According to r²SCAN, InB2N2P in P3m1 has an average volume per atom of 11.1 A^3/atom.
At the PET-MAD-S 1.6 (machine-learned potential) level, CaMgHg2Zn3S7 in Cm shows an average volume per atom of 23.2 A^3/atom.
At the PBEsol level, BiNbO4 in Cmc21 (under biaxial strain of +0.75% in the (001) plane) shows an average volume per atom of 13.8 A^3/atom. In experiments on unstrained BiNbO4 (P-1), the volume is 13.55 Å³/atom (diffraction).
According to PET-MAD-S 1.6 (machine-learned potential), GaAl3P2Sb2 in Amm2 (-3% axial strain in the [001] direction) has an average volume per atom of 24.4 A^3/atom.